Task: estimate the r²SCAN result for Mn3Co4Ge [R-3m, rhombohedral].
Answer: elastic shear modulus 116 GPa and Young's modulus of elasticity 294 GPa

Q: What does r²SCAN give for the (101) surface plane of LuIrPtSi2 [P4/nmm, tetragonal]?
A: The γ_surf is 1.87 J/m^2.

Task: estimate the r²SCAN result for the (110) surface plane of IrIn2 [Fm-3m, cubic].
Answer: γ_surf 1.12 J/m^2

Q: What does r²SCAN give for Fe2TcAl [Fm-3m]?
A: The max. atomic moment is 2.66 μ_B, the magnetization is 0.00 T, the unsigned degree of spin polarisation at EF is 0.00 % and the energy advantage of parallel spin alignment over the best alternative arrangement is -145 meV per magnetic atom.

Q: What does r²SCAN give for the (311) surface of Ga8BiAs7 [F-43m]?
A: The γ_surf is 0.74 J/m^2.

As measured, Al4SiC4 (hexagonal wurtzite-type Al4SiC4, P63mc) has a band gap of 2.5 eV (phase modulated spectroscopic ellipsometry).
Task: estimate the r²SCAN result for Al4SiC4 [Pnma, orthorhombic] (ISPIN = 1).
Answer: theoretical energy band gap 1.58 eV

Q: What does diffusion Monte Carlo on cohesion (with LDA's fixed nodes, against r²SCAN) give for KTeF5 [Pbcm]?
A: The DMC correction to E_coh is -0.12 eV atom⁻¹.

Task: estimate the r²SCAN result for ordered FeGa0.25Al0.75 [Pmmm, orthorhombic].
Answer: ρ 6.08 g/cm³, decomposition energy ΔEd (compound minus competing phases) -4 meV atom⁻¹, cohesive energy per atom 4.26 eV atom⁻¹ and DOS at the Fermi level 0.22 per eV per atom

Task: estimate the r²SCAN+rVV10 result for rocksalt lanthanum antimonide.
Answer: net spin moment 0.00 μB/atom

Task: estimate the r²SCAN+rVV10 result for TlHgSbTe3 [Cmc21, orthorhombic].
Answer: cell volume per atom 32.1 Å3/atom

Task: estimate the Slack's formula on r²SCAN's elastic constants result for AgBi5S8 [C2/m, monoclinic].
Answer: lattice thermal conductivity at 300 K from the Slack model 1.0 W/m·K

Q: What does r²SCAN+U+rVV10 give for Fe7Sb10O18Br8 [P-1] (remark: the magnetic order is undecided)?
A: The net spin moment is 0.28 μB/atom.

Q: What does the RPA on formation and cohesion (on r²SCAN's orbitals) give for ZrNiIr [P63/mmc, hexagonal] (remark: from hcp Zr)?
A: The formation energy in the random phase approximation is -0.706 eV atom⁻¹.

Q: What does r²SCAN+rVV10 give for the (10-17) surface plane of pilsenite (Bi4Te3)?
A: The electron work function is 4.17 eV.

Q: What does r²SCAN give for ordered Hg0.25Zn0.75Te [I-42m, tetragonal]?
A: The theoretical energy band gap is 1.11 eV.

Q: What does r²SCAN give for the (011) surface plane of HgAsP [I212121, orthorhombic]?
A: The γ_surf is 0.39 J/m^2.

Task: estimate the r²SCAN result for FeRh7 [Fm-3m].
Answer: ρ 11.84 g/cm³, decomposition energy ΔEd (compound minus competing phases) -6 meV atom⁻¹, cohesive energy per atom 5.41 eV atom⁻¹ and DOS at the Fermi level 0.90 per eV per atom

Task: estimate the the RPA on the bulk modulus (on r²SCAN's orbitals) result for MgCoGe [P4/nmm, tetragonal].
Answer: B0 (RPA) 96 GPa

Q: What does AFQMC on cohesion (against r²SCAN) give for MgHgSi2As4 [I-4]?
A: The AFQMC correction to E_coh is 0.04 eV atom⁻¹.

Q: What does r²SCAN give for BaAl4S7 [Pmn21, orthorhombic]?
A: The ρ is 2.82 g/cm³, the decomposition energy ΔEd (compound minus competing phases) is -1 meV atom⁻¹ and the cohesive energy per atom is 4.62 eV atom⁻¹.

Task: estimate the r²SCAN result for MnFe2Co3 [P4/mmm].
Answer: formation energy -0.23 eV atom⁻¹

Task: estimate the the RPA on formation and cohesion (on r²SCAN's orbitals) result for ZrNF [P21/c] (remark: from hcp Zr).
Answer: formation energy in the random phase approximation -2.65 eV atom⁻¹

Task: estimate the r²SCAN result for Fe2Co2Al [R-3m, rhombohedral].
Answer: cell volume per atom 11.6 Å3/atom

Q: What does r²SCAN+DMFT at 600 K with a fixed double counting give for Ba2NiZn [R3m] (double counting: fixed, bands: r2scan, kelvin: 600)?
A: The DMFT magnetic-ion character of the band-edge states (lesser of the two edge values, 0 if there is no gap or a broad band defines it) is 0.00 %.

Q: What does r²SCAN+U give for Cu3SiO4 [I-42m, tetragonal] (remark: not an altermagnet)?
A: The maximum spin polarization of the current over all directions is 0.00 %, the max. AM spin splitting is 0.00 eV and the mean altermagnetic spin-splitting energy ⟨ΔE⟩ is 0.000 eV.

Task: estimate the DD-r²SCANH with spin-orbit coupling result for MgGa2HfN4 [I-42m, tetragonal].
Answer: energy by which the lowest direct gap exceeds the band gap with the DD-r2SCANH functional 0.66 eV

Task: estimate the HSE result for RbAg3Te2 [C2/m, monoclinic].
Answer: theoretical energy band gap 0.98 eV

Q: What does HSE give for MgCrVO4 [Imma, orthorhombic]?
A: The theoretical energy band gap is 2.66 eV.

Experimentally, CsCu3O2 (P-3m1) has a volume of 21.65 Å³/atom (diffraction).
Q: What does r²SCAN give for CsCu3O2 [P-3m1, trigonal]?
A: The cell volume per atom is 21.0 Å3/atom.

Q: What does HSE give for magnesium hexafluorosilicate (MgSiF6) [R-3, rhombohedral]?
A: The theoretical min. direct gap is 10.41 eV.

Task: estimate the r²SCAN result for Ca2BeN2 [C2/m].
Answer: formation energy -1.11 eV atom⁻¹

Q: What does r²SCAN give for orthorhombic La2CoO4 [Cmce]?
A: The net spin moment is 0.00 μB/atom.